Ga₄InP₅ (100) surface (Imm2, no. 44), 7.9 Å slab; DFT-PBEsol; electron affinity (EA) 4.1 eV
w-BN (11-20) surface, 6.4 Å slab; DFT-PBE; electron affinity (EA) 2.9 eV [observed: BN (cubic, F-43m): electron affinity = -0.3 eV]
Ge4SSeTe2 (Pm), sheet, 2 layers; DFT (LDA) (remark: doubtful); electron affinity (EA) 4.3 eV
HgCd₂S₂Se (11-20) surface (P3m1, no. 156), 8.5 Å slab; DFT-PBEsol; electron affinity (EA) 4.6 eV
TlGaS2 (P3m1), sheet, 2 layers; DFT (LDA) (remark: doubtful); electron affinity (EA) 6.4 eV
CdF₂, isolated sheet; DFT-PBE; electron affinity (EA) 4.9 eV
PbTe, slab cut parallel to the (001) plane, ~10 Å thick; DFT (LDA); electron affinity (EA) 4.0 eV
TaLuO₄ (001) surface (P2/c, no. 13), 7.9 Å slab; DFT-PBE; electron affinity (EA) 3.2 eV
NaO₃Cl (001) surface (P2₁/m, no. 11), 12.4 Å slab; HSE06@PBE; electron affinity (EA) 1.1 eV
Mo₂W₂S₅Se₃ (Cm, no. 8), isolated sheet, 2-layer; DFT (LDA) (remark: doubtful); electron affinity (EA) 4.1 eV
BeTe (F-43m), (110) surface, 5.9 Å film; revPBE; electron affinity (EA) 4.3 eV
InScYN₃, slab cut parallel to the (010) plane, around 7 Å in thickness, indices relative to the ordered structure's axes, outermost Y exchanged for Al; WC; electron affinity (EA) 3.9 eV
AlGa₂As₃ (100) surface (I-4m2, no. 119), 8.1 Å slab; LAK; electron affinity (EA) 3.8 eV
ZnPbTe₂ (P6₃mc, no. 186), isolated sheet, 2-layer; DFT-HSE06 (remark: doubtful); electron affinity (EA) 4.0 eV
zinc-blende GaSb (110) surface, 8.6 Å slab; DFT-HSE06; electron affinity (EA) 3.7 eV [observed: electron affinity = 4.06 eV (single crystal, (110) face, photoelectric threshold minus gap)]
zinc-blende CdTe (110) surface, 7.0 Å slab; DFT-PBE; electron affinity (EA) 3.8 eV [observed: CdTe (F-43m): electron affinity = 4.28 eV]
Zn₃CdS₄ (11-20) surface (P3m1, no. 156), 7.8 Å slab; PBE+D3(BJ); electron affinity (EA) 3.5 eV
PtS₂ (P-3m1, no. 164), isolated sheet, 2-layer; DFT (LDA); electron affinity (EA) 5.0 eV
β-cristobalite SiO2 (I-42d), (110) surface, 5.3 Å film; PBE0@PBE; electron affinity (EA) 2.3 eV [observed: SiO2 (amorphous): electron affinity = 0.9 eV (298 K)]
CdZnSSe (P3m1), (11-20) surface, 8.2 Å film; DFT-PBE; electron affinity (EA) 4.1 eV
zinc-blende SiGe (F-43m), (110) surface, 7.8 Å film, hydrogen-capped; rSCAN; electron affinity (EA) 3.3 eV
Al₂GaInN₄ (100) surface (I-4, no. 82), 11.4 Å slab; DFT-PBEsol; electron affinity (EA) 4.4 eV
HgCd₂Cl₆ (C2/m, no. 12), isolated sheet, 1L; PBEsol+D3(BJ); electron affinity (EA) 4.8 eV
2H-PbI₂, isolated sheet, 1L; DFT (LDA); electron affinity (EA) 3.9 eV